DFT results

mullite-type Fe4Bi2O9
functional: HSE
calculated bandgap energy: 3.58 eV
observed: band gap = 2.1 eV (approximate value)

Li2GeS3 (Cmc21)
functional: HSE
calculated bandgap energy: 3.41 eV

Ba2AlGe2 (Ibam)
functional: r²SCAN
calculated bandgap energy: 0.00 eV

BaP3 (C2/m, no. 12)
functional: HSE
calculated bandgap energy: 1.20 eV

Al6Ge5 (R-3c, no. 167)
functional: DD-RSH-CAM with spin-orbit coupling
calculated bandgap energy: 0.57 eV

YNiAl4Ge2 (R-3m)
functional: r²SCAN
calculated bandgap energy: 0.00 eV

Ga11LaSr2O20 (Cm, no. 8)
functional: r²SCAN+rVV10
calculated bandgap energy: 3.43 eV

ReCd16Si15N32 (P1, no. 1)
functional: r²SCAN
calculated bandgap energy: 0.00 eV

InSbSe (Pm, no. 6)
functional: r²SCAN+rVV10
calculated bandgap energy: 1.06 eV

K2TiO3 (Cmcm)
functional: r²SCAN
calculated bandgap energy: 3.98 eV

TlCuHfSe3 (Cmcm)
functional: r²SCAN+rVV10
calculated bandgap energy: 0.70 eV

copper vanadium selenide (I-42m, no. 121)
functional: HSE
calculated bandgap energy: 0.58 eV

barium yttrium oxide (Pnma, no. 62)
functional: r²SCAN+rVV10
calculated bandgap energy: 3.83 eV

Ga15FeSi8Te8 (C2, no. 5)
functional: HSE
calculated bandgap energy: 0.64 eV

TiCa6O8 (Fm-3m, no. 225)
functional: DD-r²SCANH
calculated bandgap energy: 6.55 eV

Sc3O (P6_322, no. 182)
functional: r²SCAN
calculated bandgap energy: 0.00 eV

Ti7SiO16 (Pc)
functional: r²SCAN
calculated bandgap energy: 2.81 eV

AlAu2Pd8 (C2/m, no. 12)
functional: r²SCAN
calculated bandgap energy: 0.00 eV

LiCaSb (Pnma)
functional: HSE
calculated bandgap energy: 1.17 eV

Th3P4-type hafnium(IV) nitride
functional: DD-r²SCANH with spin-orbit coupling
calculated bandgap energy: 1.84 eV
observed: band gap = 1.8 eV (at an unstated temperature, by x-ray absorption and emission)

SrLi2Se2 (P-3m1, no. 164)
functional: r²SCAN+rVV10
calculated bandgap energy: 3.34 eV

BaInF5 (P212121)
functional: HSE
calculated bandgap energy: 6.53 eV

Hg3Cu2S4 (P2_1/c, no. 14)
functional: r²SCAN
calculated bandgap energy: 0.61 eV

D019 SnFe3
functional: r²SCAN
calculated bandgap energy: 0.00 eV